DFT results

According to HSE, the barium lead titanium oxide Ba2PbTi3O9 (space group No. 164) has a calculated direct band gap of 3.448 eV. According to rev-vdW-DF2, ordered W0.25Mo0.75S2 (space group No. 44) has a reciprocal of the direction-averaged inverse hole effective mass of 0.744 m_e. At the GGA-PBEsol level, LiBaLaTeO6 (space group F-43m) (at 4 GPa) shows a calculated band gap of 3.48 eV. At the GFN1-xTB (tight binding) level, Ti4S3Se4Te (space group P3m1) (remark: doubtful: it relaxed to a cell whose proportions differ from the given one's by over 8%; without LO-TO splitting) shows a highest-frequency Γ mode without LO–TO splitting of 352 1/cm. At the SevenNet-l3i5 (machine-learned potential) level, Hf2TiN2O (space group No. 139) shows an average volume per atom of 11.1 Å³/atom. At the GGA-PBE level, the zinc sulfide ZnS (space group No. 194) shows an average volume per atom of 16.8 Å³/atom. In the lab, ZnS (P63mc) shows a volume of 19.81 Å³/atom (diffraction). At the GGA-PBE level, Mn2PtNi9 (space group P4/mmm) shows a ΔE_f of -0.09 eV per atom. At the r²SCAN level, the rubidium manganese telluride Rb2MnTe2 (space group No. 72) shows a magnetization M of 1.00 μB per atom. At the GGA-PBE level, intermetallic Ir2Al9 (space group No. 14) (uniaxially strained by -3.6% along [001], zero transverse strain) shows a mean density of states in a window of roughly ±0.4 eV centred on E_F of 0.213 states/eV per atom, an elastic strain energy of 15.73 meV atom⁻¹ and a σ_uniaxial (tensile > 0) of -8.686 GPa. At the rev-vdW-DF2 level, WNbP2Br2 (space group No. 187) (biaxially strained by -0.8% in the (0001) plane) shows an average volume per atom of 19.1 Å³/atom. According to GGA-PBEsol, intermetallic AgAuSn (space group No. 139) (+1.5% uniaxial strain parallel to [110]) (remark: doubtful) has an elastic strain energy of 1.674 meV atom⁻¹. According to GGA-PBEsol, ordered Sc0.6Ga0.4N (space group No. 12) (biaxially strained by -1.5% in the (001) plane) (remark: doubtful) has a CBM effective mass of 0.41 m_e. At the DFT-LDA level, Ag2BiPO6 (space group No. 146) shows a crystal density of 7.555 g/cm³, a nearest-neighbor distance averaged over all atoms of 1.873 Å, an a of 5.252 Å, a lattice constant c of 15.23 Å and an avg. NN distance at the P site (6 neighbors) of 1.732 Å. At the AM05 level, the lead ruthenium sulfide PbRuS4 (space group No. 65) shows a magnetization M of 0.00 μB per atom. At the PBE+U level, Mn2SeO6 (space group No. 136) shows an average volume per atom of 10.7 Å³/atom. According to GGA-PBE, HgBa2Ca2Cu3O8 (space group P4/mmm) (+1% biaxial strain in the (001) plane, other dimensions held) has a nearest-neighbor distance averaged over all atoms of 2.148 Å, a shortest bond length from Hg to its first coordination sphere of 2.014 Å and a longest Hg–neighbour distance in the first coordination sphere of 2.014 Å. At the GGA-PBEsol level, Ba2LaSbO6 (space group No. 148) shows a CBM effective mass of 0.64 m_e. According to GGA-PBEsol, intermetallic Ag3Cu2NiSn2 (space group No. 6) (under biaxial strain of +4.5% in the (001) plane, other dimensions fixed) has a calculated band gap of 0.00 eV. At the vdW-DF2 level, the lanthanum bismuth gallium oxide LaBiGa2O6 (space group No. 164) shows a calculated band gap of 2.25 eV. According to DFT-LDA, ordered InOCl0.5Br0.5 (space group No. 25) has a B_0 of 39 GPa. According to MACE-MPA-0 (machine-learned potential), RuAl (space group P213) has a G_H of 46.13 GPa, a VRH-averaged elastic modulus E of 127.4 GPa, a C11 of 234.1 GPa, a C12 of 150.6 GPa and a C44 of 49.30 GPa. When RuAl (Pm-3m) is measured, the shear modulus is 106 GPa (polycrystal, experimental column of Table 8) and the Young's modulus is 267 GPa. At the GGA-PBE level, ordered Zr0.5Ti0.5Si (space group No. 31) (biaxially strained by +1% in the (001) plane) shows a mean density of states in a window of roughly ±0.2 eV centred on E_F of 0.287 states/eV per atom. At the GGA-PBEsol level, CrReS6 (space group P4/m) (at 10 GPa) shows a relative change in volume ΔV/V_0 of -6.762 %. At the PET-OMat-S (machine-learned potential) level, intermetallic Cd5Sn (space group No. 155) shows a G_H of 2.63 GPa, a VRH-averaged elastic modulus E of 7.73 GPa, a C11 of 52.88 GPa, a C12 of 44.80 GPa, a C13 of 33.25 GPa and a C33 of 54.93 GPa. At the GGA-PBEsol level, BAlSb2 (space group No. 160) shows a mean density of states in a window of roughly ±0.2 eV centred on E_F of 0.072 states/eV per atom. According to PET-MAD-S 1.6 (machine-learned potential), the yttrium scandium nitride YSc2N3 (space group No. 164) has a B_0 of 171 GPa. According to LAK, Pb3ZrNb2O9 (space group P4/mmm) (-2% biaxial strain in the (001) plane) has a calculated band gap of 0.00 eV. At the rev-vdW-DF2 level, GeNb3C3Sn (space group No. 156) shows a mean density of states in a window of roughly ±0.2 eV centred on E_F of 0.488 states/eV per atom. According to PET-MAD-S 1.6 (machine-learned potential), GaAlNAs (space group P3m1) (-2% biaxial strain in the (0001) plane) has an average volume per atom of 16.0 Å³/atom. According to Stillinger-Weber (force field), ordered CdSe0.5Te0.5 (space group No. 160) (at 3 gigapascals) has an average volume per atom of 29.0 Å³/atom. At the GGA-PBE level, ordered SrHf0.5Zr0.5O3 (space group No. 123) (remark: doubtful) shows a reciprocal of the direction-averaged inverse hole effective mass of 1.244 m_e. At the HSEsol level, the zinc tin oxide ZnSnO3 (space group No. 13) (under biaxial strain of -3% in the (001) plane, other dimensions fixed) shows a calculated direct band gap of 0.889 eV. In experiments on unstrained ZnSnO3 (R-3), the band gap is 3.7 eV (powder, optical absorption).